Simulation summary

NaAcPH in P4/nmm by DFT-PBEsol → incompressibility 53 GPa
beta-disodium disulfide by DFT-PBEsol → ΔE_f -0.85 eV atom⁻¹ [lab value: formation enthalpy -398 kJ/mol for Na2S2, or -1.03 eV/atom (powder, 298.15 K, experimental value quoted from the National Bureau of Standards tables)]
NbAg4 in I4/m, -2% biaxial strain in the (001) plane by DFT-PBEsol (remark: without LO-TO splitting) → highest Γ-point phonon frequency 195 1/cm
Pb2Sn2Se2STe in Cm, +2% biaxial strain in the (001) plane by DFT (r2SCAN) → E_strain 3.320 meV atom⁻¹, half-trace of the in-plane stress tensor (compression negative) 0.811 GPa
wolframite InTaO4 in P2/c, +1% biaxial strain in the (001) plane by PET-OMat-S (machine-learned potential) → E_strain 2.021 meV atom⁻¹, half-trace of the in-plane stress tensor (compression negative) 2.560 GPa
ZrCrAu8 in P4/m by DFT-PBEsol (remark: doubtful) → degree of spin polarisation around E_F 41.77 %
Ru2CuAl6 in P-3m1 by r2SCAN+SOC → computed energy gap 0.00 eV
Pt2Ni2Cu3Ru in Fmmm by DFT (r2SCAN) → avg. distance from Ru to its 12 NNs 2.608 Å